First-principles data

bcc elemental iron [Im-3m, no. 229] / DFT (PBEsol) / mean atomic volume 10.8 Å³ per atom [measured: volume = 11.64 Å³/atom (10 K, diffraction)]
NaAuO2 (sodium aurate) [Cmcm, no. 63] / DFT (PBE) / mean atomic volume 16.2 Å³ per atom